formula, symmetry, case, functional, remark, result, experiment
HfTi₆N₇, "I4/mmm, no. 139", -, GFN1-xTB (tight binding), -, shear modulus (VRH average) 110.2 GPa; Young's modulus (Voigt–Reuss–Hill average) 284.6 GPa; elastic modulus C11 390.6 GPa; elastic modulus C12 155.5 GPa; elastic modulus C13 144.8 GPa; elastic modulus C33 373.5 GPa, -
Ni₃Pd, "Cmmm, no. 65", -, DFT (PBE), -, net magnetic moment μ 0.53 μB/atom, "Ni0.75Pd0.25 (alloy, Fm-3m): saturation moment per atom 0.59 μB"
In₂PAs, "R3m, no. 160", ε_biax = -2.4% in the (0001) plane, DFT (PBE), -, ε_⊥ (normal to the (0001) plane) 1.380 %, -
Mg₃SeTe₂, "P3m1, no. 156", ε_biax = +1% in the (0001) plane, DFT (PBEsol), -, volume 31.2 Å³ per atom, -
ZnSiBi₂, "P3m1, no. 156", -, DFT (PBE), -, volume 32.0 Å³ per atom, -
K2InAs, P63/mmc, -, LAK, -, DOS near E_F (about ±0.2 eV) 0.391 states/eV per atom, -
PtNiCu₂Al₄, "Pmmm, no. 47", ε_biax = +2% in the (001) plane, DFT (PBEsol), -, volume 13.1 Å³ per atom, -
MgTiCo₆C₂, "P4/mmm, no. 123", uniaxial [100] strain of +1%, DFT (r2SCAN), -, volume 10.4 Å³ per atom, -
GaAl4As4Sb, R3m, -, MACE-MPA-0 (machine-learned potential), -, lowest zone-centre optic mode frequency (negative when imaginary) 40.45 1/cm, -
Ge₂SnTiO₆, "Fm3̄m, no. 225", pressurized to 3 GPa, hybrid DFT (HSE06), -, calculated band-gap energy 3.16 eV, -
Al4As3Sb, Cm, -, GFN1-xTB (tight binding), -, lowest zone-centre optic mode frequency (negative when imaginary) -25.68 1/cm, -
ZrMoTe₄, "P2/m, no. 10", -, rev-vdW-DF2, -, a 6.440 Å; lattice parameter b 3.723 Å; unit-cell edge length c 6.680 Å; crystallographic density D_x 7.233 g/cm^3; mean NN distance 2.795 Å; interaxial angle β in the conventional cell 90.44 deg, -
LaAgZn, P-6m2, -1% uniaxial strain along [11-20], revPBE+D3(BJ), -, volume 22.1 Å³ per atom, -
WTe₂, -, atomically thin sheet, DFT (PBEsol), -, ionization potential 4.76 eV, -
NiHgF₃, "Pm3̄m, no. 221", "AFM, alternating (001) planes", BLYP+U, -, DOS near E_F (about ±0.4 eV) 0.343 states/eV per atom; largest atomic spin magnetic moment 1.878 μB, -
FeCo2NiSi8, P4/mmm, at 4 GPa, DFT (PBEsol), -, volume 12.4 Å³ per atom, -
BiInTe₃, -, atomically thin sheet, HSE03, -, calculated band-gap energy 0.00 eV, -
SnGa₄Se₇, "Pc, no. 7", uniaxial [001] strain of +0.5%, DFT (r2SCAN), -, maximum distance from Sn to its first-shell neighbors 3.088 Å; mean strain normal to the load axis -0.100 %, -
Sc₂In₂YN₅, "Imm2, no. 44", -, DFT-LDA, doubtful, direction-averaged hole mass m_h (harmonic mean) 0.356 mₑ, -
MoSeTe, "P6̄m2, no. 187", -, DFT (PBE), -, calculated minimum direct band gap 0.668 eV, -
ZnSiO₃, "Imm2, no. 44", input structure: Imm2, DFT (PBEsol), -, ΔE_f -2.14 eV/atom, ZnSiO3 (phase not stated): formation enthalpy -1260 kJ/mol (298 K)
ZrHfSiGe, "Pmm2, no. 25", cell parameters taken from ZrTiSiGe, r2SCAN+rVV10, -, DOS near E_F (about ±0.2 eV) 0.349 states/eV per atom, -
ZnSnO₂, "P4mm, no. 99", pressurized to 2 GPa, rev-vdW-DF2, without LO-TO splitting, highest phonon wavenumber at q = 0 (without LO–TO splitting) 524 1/cm, -
EuIr₂Ga₂, "P4/nmm, no. 129", -, PBE+U, -, volume 19.3 Å³ per atom, -